Simulation summary

Task: estimate the GW (G0W0@HSE06) result for rhombohedral InKC2O6 (space group R-3) (under biaxial strain of +1.6% in the (0001) plane).
Answer: computed lowest direct band-gap energy E_dir 7.634 eV

Q: What does HSE06 give for monoclinic Y6C3Se2S (space group C2/m) (under biaxial strain of +1.5% in the (001) plane)?
A: The computed lowest direct band-gap energy E_dir is 0.911 eV.

Task: estimate the HSE06 result for orthorhombic AlGa2N2P (space group Imm2) (under biaxial strain of +2.4% in the (001) plane).
Answer: computed lowest direct band-gap energy E_dir 1.358 eV

Q: What does r2SCANh give for tetragonal GaInAg2Te4 (space group I-4) (4 GPa)?
A: The computed lowest direct band-gap energy E_dir is 1.443 eV.
When AgGa0.5In0.5Te2 (alloy, I-42d) is measured, the band gap is 1.12 eV (film, 295 K, optical absorption edge).

Q: What does rMGGAC give for rhombohedral Zn3CdMgS5 (space group R3m)?
A: The computed lowest direct band-gap energy E_dir is 2.777 eV.

Q: What does r²SCAN give for tetragonal Al5P2AsBi2 (space group I-4m2)?
A: The computed lowest direct band-gap energy E_dir is 0.679 eV.

Q: What does HSEsol give for orthorhombic TiKF5 (space group Immm) (in the unit cell of KZrF5)?
A: The computed lowest direct band-gap energy E_dir is 6.310 eV.

Q: What does OFR2 give for gamma-Si3N4 (applied [001]–[110] shear of +1.8%)?
A: The computed lowest direct band-gap energy E_dir is 3.254 eV.
When unstrained Si3N4 (c (cubic), Fd-3m) is measured, the band gap is 4.8 eV.

Task: estimate the HISS+SOC result for tetragonal Hg4MgSTe4 (space group I-4m2) (1.5 GPa).
Answer: computed lowest direct band-gap energy E_dir 0.683 eV

Task: estimate the mBJ result for TlNaCdO2 (space group C2/m).
Answer: computed lowest direct band-gap energy E_dir 2.147 eV

Task: estimate the r²SCAN result for monoclinic Al2Na2P2S (space group C2/m).
Answer: computed lowest direct band-gap energy E_dir 2.669 eV

Q: What does HSE06 give for tetragonal B3N2P (space group I-4m2) (5 GPa)?
A: The computed lowest direct band-gap energy E_dir is 2.685 eV.